DFT results

TiNbSnSrO6 (F-43m, #216), under an applied pressure of 7.5 GPa by PBEsol -> density of states within about 0.2 eV of the Fermi level 0.251 states/eV per atom
SrCaCo2O5 (Pmmm) by r²SCAN+rVV10 -> density of states within about 0.2 eV of the Fermi level 0.426 states/eV per atom, spin polarisation near the Fermi level -82.86 %, largest spin moment on one atom 2.420 μB
Tl3Y (Pm-3m, #221), same cell size and shape as YIn3 by WC -> density of states within about 0.2 eV of the Fermi level 0.422 states/eV per atom
NiCoFe2B4 (Pm, #6) by r²SCAN+rVV10 (remark: doubtful) -> density of states within about 0.2 eV of the Fermi level 0.367 states/eV per atom, spin polarisation near the Fermi level -43.45 %, largest spin moment on one atom 1.309 μB
beta-tin-type indium(III) antimonide (I-4m2, #119) by PBEsol -> density of states within about 0.2 eV of the Fermi level 0.404 states/eV per atom, mean Fermi velocity 12.11 10⁵ m/s
TiBeCTe (I212121, #24) by PBEsol (remark: doubtful: it relaxed to a cell whose proportions differ from the given one's by over 8%) -> density of states within about 0.2 eV of the Fermi level 0.484 states/eV per atom
lead ferrotantalate (Pb2FeTaO6) (P4/mmm, #123) by PBE (remark: not the ground state) -> density of states within about 0.2 eV of the Fermi level 0.306 states/eV per atom, spin polarisation near the Fermi level -46.54 %, largest spin moment on one atom 3.307 μB [measured: Pb2FeTaO6 (alloy, R3m): ordered moment 3.08 μB (for Fe, 10 K, neutron powder diffraction)]
tantalum(IV) oxide (TaO2) (P63/mmc, #194) by PBE+D3(BJ) -> density of states within about 0.2 eV of the Fermi level 0.904 states/eV per atom
cuprous fluoride (CuF) (Fm-3m, #225) by LDA -> density of states within about 0.2 eV of the Fermi level 0.972 states/eV per atom, mean Fermi velocity 1.668 10⁵ m/s
titanium mononitride (TiN) by PBEsol -> density of states within about 0.2 eV of the Fermi level 0.403 states/eV per atom, mean Fermi velocity 7.337 10⁵ m/s, shear modulus (Hill average) 199.1 GPa, Young's modulus (Hill average) 490.1 GPa, elastic constant C11 645.1 GPa, elastic constant C12 132.3 GPa [measured: shear modulus 173 GPa (Brillouin scattering), Young's modulus 350 GPa, C11 625 GPa (cubic), C12 171 GPa (cubic)]
Mo3W4 (Fmm2, #42), [010] axis strained uniaxially by +2% by vdW-DF -> density of states within about 0.2 eV of the Fermi level 0.526 states/eV per atom
Sn2CuAg (P4mm, #99) by rev-vdW-DF2 -> density of states within about 0.2 eV of the Fermi level 0.444 states/eV per atom